Computed values

compound & symmetry & system & method & volume per atom [Å³ per atom] & experiment \\
\hline
CsRbLiRhBr6 & P3m1, #156 & +1.5% isotropic strain within the (11-20) plane & r²SCAN & 32 & - \\
rock-salt SnTe & - & [001] axis strained uniaxially by -1.5% & r²SCAN & 32 & unstrained SnTe (Fm-3m): volume 31.11 Å³/atom (diffraction) \\